Calculations on C₂Ge₇Si₃ (P3m1) with HSE06 yield a V/N of 18 Å^3/atom. With rev-vdW-DF2, we obtain for Sb₂Se₂Te (R3m) (+1% uniaxial strain along [0001]) a V/N of 29 Å^3/atom. Experimentally, unstrained Sb2Se2Te (R3m) has a volume of 28.79 Å³/atom (diffraction). With LDA, we obtain for MgLi₂SiTe₄ (I4̄2m) (-1% uniaxial strain along [100]) a V/N of 29 Å^3/atom. Calculations on TlCdRhCl₆ (P312) (+1% biaxial strain in the (10-10) plane) with HSE06 yield a V/N of 30 Å^3/atom. With optPBE-vdW, we obtain for Ir₂NiAu₂ (R3̄m) a V/N of 15 Å^3/atom. Calculations on AuCu₂Zn (I4̄m2) with PBEsol yield a V/N of 13 Å^3/atom. With mBEEF, we obtain for MgZnS₂ (P3m1) (at 8 GPa) a V/N of 19 Å^3/atom. Calculations on IrRhZnGa (F-43m) (+3% biaxial strain in the (110) plane) with PBEsol yield a V/N of 14 Å^3/atom. With LDA, we obtain for Ni₃PdZn₄As₄ (P4̄3m) a V/N of 15 Å^3/atom. Calculations on Pb4Sn2SeTe5 (P3m1) with MACE-MPA-0 (machine-learned potential) yield a V/N of 34 Å^3/atom. With HSE06, we obtain for GaIn₄N₅ (Imm2) a V/N of 15 Å^3/atom. With r²SCAN+SOC, we obtain for La₄Pd₂Zn₂BC (I4/mmm) a V/N of 23 Å^3/atom. Calculations on V₂S₅ (divanadium pentasulfide) (P2₁/m) (+1% biaxial strain in the (001) plane) with r²SCAN+D3(BJ) yield a V/N of 20 Å^3/atom. Calculations on RbScSe₂ (R3̄m) with r2SCAN yield a V/N of 28 Å^3/atom. With PBEsol, we obtain for Mg3SSe2 (Immm) (at 5 GPa) a V/N of 18 Å^3/atom. Calculations on Sn₂CuIn (P4/mmm) with PET-OMat-S (machine-learned potential) yield a V/N of 23 Å^3/atom.